Simulation summary

Formula, Space group, Theory, Calculated Eg^dir [eV], measured
Ba2BiNbO6, Fm-3m, HSE06, 3.24, "Ba2BiNbO6 (double perovskite, R-3): smallest direct gap = 3.24 eV (film, UV-vis transmission and reflection)"